Computed values

Formula	Symmetry	System	Method	Remark	Result	observed
Nb₃MoRu₂	P4/mmm, #123	-0.75% uniaxial strain parallel to [001]	revTPSS	-	calculated band gap 0.0 eV	-
Pd₅Ag₂Bi	I4/mmm, #139	-	PET-MAD-S 1.6 (machine-learned potential)	-	heat of formation -0.2 eV per atom	-
Cu₃Pt₂Ni	P3m1, #156	-	DFT-PBEsol	-	calculated band gap 0.0 eV	-
PbHgSSe	P3m1	-	DFT (LDA)	-	average volume per atom 30 Å³ per atom	-
Cd₆STe₅	P3m1, #156	-	DFT (LDA)	-	calculated lowest direct band-gap energy E_dir 0.276 eV	-
Sc₅MnPd₄	P4/mmm, #123	spin-paired calculation	DFT (LDA)	doubtful	total energy relative to the ferromagnetically initialized calculation 31.66 meV per Mn atom	-
In₅P₂As₃	I4̄m2, #119	ε_biax = +1.6% in the (110) plane	DFT-r2SCAN	-	average volume per atom 28 Å³ per atom	-
CsGaCdCl₆	P312, #149	-	DFT-r2SCAN	-	calculated lowest direct band-gap energy E_dir 4.234 eV	-
Hf₃AlN	Cmcm, #63	-	DFT (LDA)	-	electronic DOS in a window of about ±0.2 eV centered on the Fermi energy 0.498 states/eV per atom	-
Sm₂O₂Se	P3̄m1, #164	-	DFT-PBEsol	-	volumetric mass density 7.654 g/cm³; mean nearest-neighbour distance 2.441 Å; cell parameter a 3.874 Å; unit cell dimension c 6.871 Å; mean distance between the samarium site and the 4 closest atoms 2.307 Å	a = 3.922 Å (single crystal, 100 K, single-crystal X-ray diffraction)
GaAlPAs	P3m1, #156	ε_biax = +3% in the (0001) plane	LDA (VWN)	-	electron band mass 0.07 mₑ	-
SrAgAsS₄	I4̄, #82	-	SevenNet-0 (machine-learned potential)	-	average volume per atom 29 Å³ per atom	-
Ru₂CuAl₆	C2/m, #12	C2/m configuration	rev-vdW-DF2	-	electronic DOS in a window of about ±0.4 eV centered on the Fermi energy 0.468 states/eV per atom	-
V₂CuGa	Ama2, #40	-	MACE-MPA-0 (machine-learned potential)	without LO-TO splitting	maximum zone-center phonon frequency (no LO-TO splitting) 272 cm-1	-
Sc₂SnSe	Cmcm, #63	-	SOGGA11	-	average volume per atom 23 Å³ per atom	-
As2O3	R3m	-	DFT (LDA)	doubtful: it relaxed to a cell whose proportions differ from the given one's by over 8%	average volume per atom 16 Å³ per atom	As2O3 (P21/c): volume = 15.41 Å³/atom (diffraction)
CoPb	C2/m, #12	-	AM05	-	electronic DOS in a window of about ±0.2 eV centered on the Fermi energy 0.852 states/eV per atom	-
Co9AgCu2	P-1	P-1 order with 50% unlike pairs	DFT-HSE06	-	calculated band gap 0.0 eV	-
NiAs-type vanadium monosulfide	P6₃/mmc, #194	-	DFT-PBEsol	-	volumetric mass density 5.349 g/cm³; mean nearest-neighbour distance 2.361 Å; cell parameter a 3.128 Å; unit cell dimension c 6.081 Å; mean distance between the sulfur site and the 6 closest atoms 2.361 Å	density = 4.89 g/cm³ (hexagonal, theoretical density), a = 3.33, c = 5.82 Å (NiAs type, 298 K)
NaBaCdP	P4/nmm, #129	-	DFT-PBEsol	-	average volume per atom 28 Å³ per atom	-
TiHfCr	Imma, #74	-	OFR2	-	electronic DOS in a window of about ±0.2 eV centered on the Fermi energy 1.635 states/eV per atom	-
NiPbBr₆	R3̄, #148	-	EV93	-	calculated band gap 0.2 eV	-
Sn₃HfSSe₇	Cm, #8	-	r²SCAN+rVV10	-	volumetric mass density 5.989 g/cm³; mean nearest-neighbour distance 2.664 Å; cell parameter a 25.55 Å; lattice parameter b 3.783 Å; unit cell dimension c 6.615 Å; lattice angle β of the conventional cell 103.9 °	-
Hf₂TlC MAX phase	-	+3% uniaxial strain parallel to [0001]	HSE12s	-	calculated band gap 0.0 eV	-